First-principles data

Compound & Space group & Case & Method & Remark & Result & experiment \\
\hline
monoclinic Cr$_{2}$VTiN$_{4}$ & P2/m & - & hybrid DFT (HSE06) & doubtful & maximum site-projected spin moment 2.709 μ_B & - \\
rhombohedral OsPbF$_{6}$ & R$\bar{3}$ & - & HISS & - & maximum site-projected spin moment 1.271 μ_B & - \\
orthorhombic manganese(II) selenate (MnSeO$_{4}$) & Cmcm & biaxially strained by -0.75% in the (001) plane & hybrid DFT (HSE06) & - & maximum site-projected spin moment 4.596 μ_B & unstrained MnSeO4 (α, NiSO4 type, Cmcm): ordered moment = 4.76 μB (for Mn, 5 K, neutron diffraction) \\
monoclinic FeCaOTe & P2$_{1}$/m & - & PBEsol+SOC & - & maximum site-projected spin moment 3.184 μ_B; largest orbital moment magnitude on any atom 0.088 μ_B & - \\
rhombohedral InRuF$_{6}$ & R$\bar{3}$m & - & PBEsol+SOC & not the ground state & maximum site-projected spin moment 1.988 μ_B; largest orbital moment magnitude on any atom 0.035 μ_B & - \\
tetragonal Li2MnSnSe4 & I-4 & +3% biaxial strain in the (110) plane & HSE12s & - & maximum site-projected spin moment 4.559 μ_B & - \\
triclinic CuS$_{2}$O$_{7}$ & P$\bar{1}$ & pressurized to 9 GPa & DFT-PBEsol & doubtful: the cell isn't fully relaxed & maximum site-projected spin moment 0.682 μ_B & - \\
rhombohedral AgMoCl$_{6}$ & R$\bar{3}$ & under uniaxial strain of -1% in the [1$\bar{1}$00] direction & hybrid DFT (HSE06) & - & maximum site-projected spin moment 0.786 μ_B & - \\
trigonal V$_{2}$Al$_{2}$BaO$_{8}$ & P$\bar{3}$ & - & revPBE0 & - & maximum site-projected spin moment 1.039 μ_B & - \\
BaCaRuInO6 & F-43m & on the lattice of BaCaRuAlO6 & SCAN & - & maximum site-projected spin moment 1.980 μ_B & - \\
monoclinic V$_{5}$MnB$_{8}$ & C2 & biaxially strained by -1% in the (100) plane & DFT (r2SCAN) & doubtful & maximum site-projected spin moment 2.196 μ_B & - \\
monoclinic MnBa$_{2}$B$_{2}$O$_{6}$ & C2/m & magnetic moments reversed on every other (010) plane & DFT (r2SCAN) & - & maximum site-projected spin moment 4.552 μ_B; energy relative to the FM-initialized state -5.09 meV per Mn atom & - \\
orthorhombic VK$_{2}$Cl$_{3}$F & Immm & magnetic moments reversed on every other (110) plane & hybrid DFT (HSE06) & - & maximum site-projected spin moment 2.671 μ_B & - \\
tetragonal PuLi$_{3}$O$_{4}$ & I4/mmm & - & hybrid DFT (HSE06) & - & maximum site-projected spin moment 3.402 μ_B & - \\
tetragonal MnCd$_{4}$S$_{4}$Se & I$\bar{4}$ & magnetic moments reversed on every other (110) plane & N12 & - & maximum site-projected spin moment 4.184 μ_B & - \\
L10 MnPt & - & - & AM05 & - & maximum site-projected spin moment 3.413 μ_B & ordered moment = 4.3 μB (for Mn, at room temperature) \\
rhombohedral ZrNiLa$_{2}$O$_{6}$ & R$\bar{3}$ & using the La$_{2}$NiTiO$_{6}$ cell parameters & DFT-PBEsol & - & maximum site-projected spin moment 1.529 μ_B & - \\
trigonal ordered Ba$_{0.5}$Sr$_{0.5}$Co$_{2}$O$_{4}$ & P$\bar{3}$ & +3% strain along [0001], no Poisson relaxation & DFT (r2SCAN) & - & maximum site-projected spin moment 2.564 μ_B & - \\
Cs2FeF5 & P4/mmm & - & DFT (LDA) & - & maximum site-projected spin moment 4.075 μ_B & - \\
orthorhombic perovskite VScO$_{3}$ & - & under uniaxial strain of -0.5% in the [010] direction & hybrid DFT (HSE06) & - & maximum site-projected spin moment 1.613 μ_B & - \\
cubic MgCoHf$_{2}$ & F$\bar{4}$3m & - & BEEF-vdW & - & maximum site-projected spin moment 0.731 μ_B & - \\
MnSO4 & Cmcm & - & hybrid DFT (HSE06) & - & maximum site-projected spin moment 4.235 μ_B & ordered moment = 4.8 μB (for Mn, 4.2 K, neutron powder diffraction) \\
orthorhombic bismuth iron oxide & - & pressurized to 4 GPa & hybrid DFT (HSE06) & not the ground state & maximum site-projected spin moment 4.238 μ_B & BiFeO3 (R3c) at ambient pressure: ordered moment = 3.8 μB (for Fe, approximate) \\
monoclinic Ti$_{2}$CrTe$_{4}$ & C2/m & parallel spin alignment & DFT-PBEsol & - & maximum site-projected spin moment 2.878 μ_B; DOS near E$_{F}$ (about ±0.4 eV) 0.724 states/eV per atom; DOS spin polarization near E$_{F}$ 13.16 % & - \\